Calculated properties

orthorhombic Ga2Al2P3As in Amm2
functional: LDA
calculated smallest direct gap: 1.257 eV

triclinic Li2H6SeSO10 in P1, +1.6% biaxial strain parallel to (010), zero out-of-plane strain
functional: LDA
calculated smallest direct gap: 3.924 eV

MgZn2O3 in Cc, -1.5% uniaxial strain along [001]
functional: optB88-vdW
calculated smallest direct gap: 1.789 eV
experimental value: MgZn2O3 (alloy, P63mc): band gap = 3.99 eV (film, optical transmission)

TiO2 (anatase)
functional: PBE+U
calculated smallest direct gap: 2.916 eV
experimental value: smallest direct gap = 3.98 eV (anatase, experiment quoted from earlier work)